Computed values

DFT-LDA run on MoGeSi in I4mm finished: elastic stiffness coefficient c33 = 444.6 GPa, elastic stiffness coefficient c44 = 183.5 GPa
GGA-PBEsol run on Zr2HfN3 in No. 164 finished: elastic stiffness coefficient c33 = 440.5 GPa, elastic stiffness coefficient c44 = 206.8 GPa, VRH Poisson's ratio = 0.249
r2SCAN+D3(BJ)-ATM run on LaSiGeTaO8 in I-4m2 finished: elastic stiffness coefficient c33 = 413.5 GPa, elastic stiffness coefficient c44 = 69.82 GPa, maximum zone-centre phonon frequency ω_max of the modelled cell = 1042 cm^-1, energy relative to the composition-weighted average of LaSi2TaO8 and LaGe2TaO8 in their I-4m2 forms = -11.53 meV atom⁻¹, VRH Poisson's ratio = 0.330, polycrystalline longitudinal elastic wave velocity v_l = 6.986 km/s
GGA-PBE run on NiCuAl2 in P4/mmm finished: elastic stiffness coefficient c33 = 170.4 GPa, elastic stiffness coefficient c44 = 106.5 GPa
GGA-PBE run on cadmium zirconate (CdZrO3) in No. 155 finished: elastic stiffness coefficient c33 = 185.5 GPa, elastic stiffness coefficient c44 = 34.54 GPa, VRH Poisson's ratio = 0.369, polycrystalline longitudinal elastic wave velocity v_l = 5.499 km/s, aggregate shear-wave velocity V_S = 2.502 km/s, elastic Debye temperature θ_D = 350.6 K
GGA-PBEsol run on YB2C2 in No. 127 finished: elastic stiffness coefficient c33 = 227.6 GPa, elastic stiffness coefficient c44 = 94.69 GPa, VRH Poisson's ratio = 0.212, polycrystalline longitudinal elastic wave velocity v_l = 8.998 km/s, aggregate shear-wave velocity V_S = 5.441 km/s, elastic Debye temperature θ_D = 832.2 K; vs measured: Debye temperature 680 K (polycrystal, calorimetric, T^3 term of the heat capacity)
GGA-PBEsol run on Cd8SeS3Te4 in No. 156 finished: elastic stiffness coefficient c33 = 85.89 GPa, elastic stiffness coefficient c44 = 9.86 GPa, maximum zone-centre phonon frequency ω_max of the modelled cell = 278.0 cm^-1, VRH Poisson's ratio = 0.393, polycrystalline longitudinal elastic wave velocity v_l = 3.495 km/s, aggregate shear-wave velocity V_S = 1.466 km/s
r2SCAN meta-GGA run on InScY2N4 in No. 119 finished: elastic stiffness coefficient c33 = 324.6 GPa, elastic stiffness coefficient c44 = 105.3 GPa
GGA-PBE run on NbTaP2 in No. 187 finished: elastic stiffness coefficient c33 = 407.3 GPa, elastic stiffness coefficient c44 = 192.0 GPa, VRH Poisson's ratio = 0.243, polycrystalline longitudinal elastic wave velocity v_l = 6.375 km/s, aggregate shear-wave velocity V_S = 3.715 km/s, elastic Debye temperature θ_D = 487.1 K
GGA-PBEsol run on In2PSb in No. 156 finished: elastic stiffness coefficient c33 = 103.3 GPa, elastic stiffness coefficient c44 = 19.44 GPa
GGA-PBEsol run on WSiC2 in No. 186 finished: elastic stiffness coefficient c33 = 481.2 GPa, elastic stiffness coefficient c44 = 55.26 GPa
PBE+D3(BJ) run on Hf2TeSe3 in No. 164 finished: elastic stiffness coefficient c33 = 43.42 GPa, elastic stiffness coefficient c44 = 14.57 GPa, VRH Poisson's ratio = 0.198
GGA-PBEsol run on LuYLa2O6 in No. 156 finished: elastic stiffness coefficient c33 = 153.6 GPa, elastic stiffness coefficient c44 = 71.37 GPa, VRH Poisson's ratio = 0.377, polycrystalline longitudinal elastic wave velocity v_l = 4.989 km/s, aggregate shear-wave velocity V_S = 2.216 km/s, elastic Debye temperature θ_D = 305.6 K
GFN1-xTB (tight binding) run on Ge7Si3 in R3m finished: elastic stiffness coefficient c33 = 135.3 GPa, elastic stiffness coefficient c44 = 34.08 GPa
GGA-PBE run on Cd2Zn3Se2Te3 in R3m finished: elastic stiffness coefficient c33 = 82.59 GPa, elastic stiffness coefficient c44 = 15.49 GPa
r2SCAN meta-GGA run on La3TeS2 in No. 139 finished: elastic stiffness coefficient c33 = 176.9 GPa, elastic stiffness coefficient c44 = 18.94 GPa, maximum zone-centre phonon frequency ω_max of the modelled cell = 245.0 cm^-1, VRH Poisson's ratio = 0.290, polycrystalline longitudinal elastic wave velocity v_l = 4.475 km/s, aggregate shear-wave velocity V_S = 2.433 km/s
PBE+D3(BJ) run on BiSbTeSe2 in No. 160 finished: elastic stiffness coefficient c33 = 48.95 GPa, elastic stiffness coefficient c44 = 30.91 GPa, maximum zone-centre phonon frequency ω_max of the modelled cell = 182.1 cm^-1, energy relative to the composition-weighted average of BiSbTe3 and BiSbSe3 in their R3m forms = -19.41 meV atom⁻¹, VRH Poisson's ratio = 0.243
GGA-PBEsol run on NiTiSi2 in No. 123 finished: elastic stiffness coefficient c33 = 281.7 GPa, elastic stiffness coefficient c44 = 54.08 GPa
GGA-PBEsol run on Sn6CuAu5 in No. 164 finished: elastic stiffness coefficient c33 = 166.1 GPa, elastic stiffness coefficient c44 = 33.89 GPa, VRH Poisson's ratio = 0.372, polycrystalline longitudinal elastic wave velocity v_l = 3.333 km/s, aggregate shear-wave velocity V_S = 1.503 km/s, elastic Debye temperature θ_D = 180.7 K
GGA-PBE run on CdInGaSe4 in I-4 finished: elastic stiffness coefficient c33 = 41.98 GPa, elastic stiffness coefficient c44 = 22.07 GPa, maximum zone-centre phonon frequency ω_max of the modelled cell = 235.7 cm^-1, energy relative to the composition-weighted average of CdGa2Se4 and CdIn2Se4 in their I-4 forms = -0.124 meV atom⁻¹, VRH Poisson's ratio = 0.253, polycrystalline longitudinal elastic wave velocity v_l = 3.122 km/s
GGA-PBE run on In6ZrSr in No. 123 finished: elastic stiffness coefficient c33 = 75.93 GPa, elastic stiffness coefficient c44 = 27.49 GPa, VRH Poisson's ratio = 0.285
r2SCAN meta-GGA run on LaSi2NbO8 in No. 119 finished: elastic stiffness coefficient c33 = 449.6 GPa, elastic stiffness coefficient c44 = 54.23 GPa, VRH Poisson's ratio = 0.339, polycrystalline longitudinal elastic wave velocity v_l = 7.569 km/s, aggregate shear-wave velocity V_S = 3.732 km/s, elastic Debye temperature θ_D = 546.9 K
r2SCAN meta-GGA run on GaLuO3 in No. 161 finished: elastic stiffness coefficient c33 = 185.3 GPa, elastic stiffness coefficient c44 = 71.57 GPa, maximum zone-centre phonon frequency ω_max of the modelled cell = 671.7 cm^-1, VRH Poisson's ratio = 0.298, polycrystalline longitudinal elastic wave velocity v_l = 5.485 km/s, aggregate shear-wave velocity V_S = 2.942 km/s
DFT-LDA run on Mo3TiN4 in No. 164 finished: elastic stiffness coefficient c33 = 808.6 GPa, elastic stiffness coefficient c44 = 241.7 GPa